DFT results

Task: estimate the HSE06 result for monoclinic ordered Mg0.75Zn0.25Se0.25S0.5Te0.25 [C2, no. 5].
Answer: relative energy vs. the Pmm2 ordering with 57% heteroatomic pairs -2.708 meV atom⁻¹

Q: What does HSE06 give for trigonal Ni5CuIn9 [P31m, no. 157]?
A: The electronic density of states near the Fermi level (within about 0.4 eV) is 0.233 states/eV per atom.

Task: estimate the HSE06 result for trigonal ordered Cd0.375Zn0.625S0.75Te0.25 [P3m1, no. 156] ((0001) biaxial strain, ε = +1.6%).
Answer: cell parameter a 4.153 angstrom, lattice parameter c 26.47 angstrom, volumetric mass density 4.669 g/cc, average nearest-neighbor distance 2.443 angstrom, shortest Te nearest-neighbour distance 2.602 angstrom and maximum distance from Te to its first-shell neighbors 2.823 angstrom

Task: estimate the HSE06 result for triclinic Hf2CoNiSi2Ge2 [P1, no. 1] (P1-ordered, unlike-pair fraction 38%) (remark: doubtful: it includes the strain energy of another functional's geometry).
Answer: E_f -0.45 eV/atom

Q: What does PBEsol+DMFT give for C11b Cr2Al [I4/mmm] (+1% uniaxial strain along [001])?
A: The largest lasting magnetic moment of any d shell in the paramagnetic regime is 0.265 Bohr magnetons, the maximum instantaneous local moment of a d shell is 1.951 Bohr magnetons and the quasiparticle mass renormalization is 1.337.

Task: estimate the PBEsol result for tetragonal Ba2CdF6 [I4/mmm, no. 139] (remark: doubtful).
Answer: direction-averaged hole mass m_h (harmonic mean) 4.298 mₑ

Q: What does SOGGA give for rhombohedral CoPt4 [R-3m, no. 166] (parallel spin configuration)?
A: The mean atomic volume is 14.1 Å³/atom.

Task: estimate the PBEsol result for LaLuSb2 [P4/mmm].
Answer: electronic density of states near the Fermi level (within about 0.2 eV) 0.140 states/eV per atom, shear modulus (VRH average) 34.29 GPa, VRH Young's modulus 86.55 GPa, C11 104.5 GPa, C12 63.31 GPa and C13 13.86 GPa

Q: What does PBEsol give for monoclinic Sn6S2OTe3 [C2/m, no. 12]?
A: The E_f is -0.39 eV/atom.

Task: estimate the r2SCAN result for cubic Pd3Ga [Pm-3m, no. 221].
Answer: mean atomic volume 14.7 Å³/atom

Q: What does r2SCAN give for Sr2MoAgO6 [C2/m]?
A: The computed band gap is 0.00 eV.

Task: estimate the AM05 result for tetragonal TiAu2 [I4/mmm, no. 139] (+1.5% (110) biaxial strain, out-of-plane dimension fixed) (remark: doubtful: the smearing may have much effect on the result).
Answer: net spin moment 0.09 μ_B/atom

Q: What does PBEsol give for monoclinic Nb2SnO6 [C2/c, no. 15]?
A: The mean atomic volume is 12.8 Å³/atom.
When it is measured, the volume is 12.87 Å³/atom (diffraction).

Q: What does PBEsol give for tetragonal La2YAlO6 [I4/m, no. 87]?
A: The E_f is -3.39 eV/atom.

Task: estimate the HSE06@PBE result for orthorhombic TlPbI2Br [Pmmm, no. 47] (P = 1 GPa).
Answer: computed minimum direct band gap 1.844 eV

Q: What does optB88-vdW give for monoclinic Ag2AuSb4 [C2/m, no. 12] (remark: doubtful: it includes the strain energy of another functional's geometry)?
A: The E_f is 0.12 eV/atom.

Task: estimate the HSE12 result for monoclinic C3H9IGe [P21/m, no. 11].
Answer: computed minimum direct band gap 5.509 eV

Q: What does HSE06 give for hexagonal Ru3GaGe2 [P-6m2, no. 187]?
A: The electronic density of states near the Fermi level (within about 0.4 eV) is 0.687 states/eV per atom.

Task: estimate the PBEsol result for monoclinic Sr2MgNbO6 [C2/m, no. 12] ((001) biaxial strain, ε = -3%).
Answer: electronic density of states near the Fermi level (within about 0.2 eV) 0.796 states/eV per atom, energy relative to the unstrained structure 17.48 meV atom⁻¹ and mean biaxial stress (tension positive) -6.977 GPa

Q: What does PBEsol give for tetragonal Cu5Zn2Ga [I4/mmm, no. 139] (+2.4% strain applied along the [110] axis)?
A: The electronic density of states near the Fermi level (within about 0.2 eV) is 0.274 states/eV per atom, the energy relative to the unstrained structure is 1.287 meV atom⁻¹ and the σ (uniaxial, tension positive) is 0.728 GPa.

Task: estimate the PBEsol result for orthorhombic ZrTi5AlP2 [Amm2, no. 38] (lattice parameters set to ZrTi5AlAs2 values).
Answer: electronic density of states near the Fermi level (within about 0.2 eV) 0.512 states/eV per atom

Task: estimate the r²SCAN+D3(BJ) result for triclinic C18H12N4 [P-1, no. 2] (P = 0.5 GPa).
Answer: computed minimum direct band gap 1.584 eV

Q: What does PBEsol+SOC give for tetragonal Fe4Al3Ge [P4/mmm, no. 123]?
A: The electronic density of states near the Fermi level (within about 0.2 eV) is 0.969 states/eV per atom, the maximum local spin moment is 0.690 Bohr magnetons and the magnitude of the largest atomic orbital magnetic moment is 0.037 Bohr magnetons.

Q: What does r2SCAN give for Ta7Au6 [R-3m]?
A: The computed band gap is 0.00 eV.

Task: estimate the r2SCAN result for trigonal Cu3AlGa2Te6 [P31m, no. 157].
Answer: mean atomic volume 27.6 Å³/atom

Q: What does r²SCAN+D3(BJ) give for orthorhombic POCl3 [Pmn21, no. 31]?
A: The E_f is -1.25 eV/atom.
In the lab, POCl3 (phase not stated) shows a formation enthalpy of -628.9 kJ/mol (298 K).

Q: What does mBEEF give for CAl4Br6O [R3m]?
A: The average electron effective mass is 1.17 mₑ.

Q: What does r2SCAN give for monoclinic CrFe2S4 [Cm, no. 8] (remark: doubtful: the cells may be in different spin or electronic states, so their differences needn't come from the stated change)?
A: The average distance from the Cr site to its 9 nearest neighbors is 2.678 angstrom.

Task: estimate the LDA result for triclinic C4H10Br2CuN10 [P-1, no. 2] (P = 4 GPa) (remark: doubtful).
Answer: direction-averaged hole mass m_h (harmonic mean) 4.563 mₑ

Q: What does PBEsol give for orthorhombic NbRuSi [Pnma, no. 62]?
A: The mean atomic volume is 14.5 Å³/atom.

Q: What does r2SCAN give for Ge2Si [I4/mmm]?
A: The C44 is -6.04 GPa.

Task: estimate the r2SCAN result for orthorhombic MnRu8Pt2Pd [Amm2, no. 38] (remark: not the ground state).
Answer: mean atomic volume 13.9 Å³/atom